First-principles data

1. Nb4Pd (Fmmm): vdW-DF3-opt2 calculated VBM–CBM gap 0.00 eV
2. Br1 Ca4 I1 N2 (R-3m): HSE06 calculated VBM–CBM gap 3.44 eV
3. B-type Gd2O3: r2SCAN calculated VBM–CBM gap 3.96 eV; vs measured: optical gap = 5.1 eV (roughly, at an unstated temperature, by electron energy-loss spectroscopy, on a thinned polycrystal)
4. Ba3 Hf1 O9 Ti2 (P-3m1): HSE12s calculated VBM–CBM gap 4.01 eV
5. ordered GaP0.8As0.2 (R3m): HSE06 calculated VBM–CBM gap 2.07 eV; vs measured: GaP0.8As0.2 (alloy, F-43m): band gap = 2.06 eV (polycrystal, indirect, photovoltaic and luminescence)
6. As1 Cs1 K1 Na1 (P-3m1): HSE06 calculated VBM–CBM gap 0.74 eV
7. Cl6 Cs1 Nb1 (R-3), at 8 GPa: HSE06 calculated VBM–CBM gap 3.01 eV
8. CaGeTe2 (R-3m): SCAN0 calculated VBM–CBM gap 2.83 eV
9. Cl2 F4 Rb2 Ti1 (C2/m): r2SCAN calculated VBM–CBM gap 3.71 eV
10. Cs2HfCl4Br2 (C2/m), +3% biaxial strain in the (100) plane, other dimensions held: HSE06 calculated VBM–CBM gap 4.98 eV
11. Al3 Lu4 N7 (R3m): HISS calculated VBM–CBM gap 1.65 eV
12. C1 Ge4 Si3 (Pm), -1.2% biaxial strain in the (100) plane: LDA calculated VBM–CBM gap 0.00 eV
13. InGa2Al2Sb5 (I-4m2): r2SCAN calculated VBM–CBM gap 0.65 eV
14. CeC2 (I4/mmm): HISS calculated VBM–CBM gap 0.00 eV; vs measured: band gap = 0 eV (CaC2 type, metallic, no gap)
15. As1 Cs2 F6 Rb1 (Fm-3m), +1.6% uniaxial strain along [110], other dimensions held: DD-RSH-CAM calculated VBM–CBM gap 8.38 eV
16. Ge1 Hf1 N4 Sn2 (Cm), +3% uniaxial strain along [010], other dimensions held: r2SCAN calculated VBM–CBM gap 1.58 eV
17. Br2 F4 Ge1 Rb2 (I4/mmm): B3PW91 calculated VBM–CBM gap 5.63 eV
18. Co2 Ni1 Pt1 (P4/mmm): HISS calculated VBM–CBM gap 0.00 eV
19. Al3 Cu2 Y1 (P6/mmm): HISS calculated VBM–CBM gap 0.00 eV
20. MgCd4SSe4 (R3m), on the lattice of MgZn4SSe4: r2SCAN+rVV10+SOC calculated VBM–CBM gap 1.55 eV
21. Ni5 Pt1 (P-6m2), -1.5% biaxial strain in the (0001) plane: LDA calculated VBM–CBM gap 0.00 eV
22. Au1 Cu1 Sc2 (Fm-3m): PBEsol calculated VBM–CBM gap 0.00 eV
23. Rb2Ga2Br5Cl (P1): HSE06 calculated VBM–CBM gap 4.26 eV
24. Cd5 Mg1 S4 Se2 (Cm): HSE06 calculated VBM–CBM gap 2.17 eV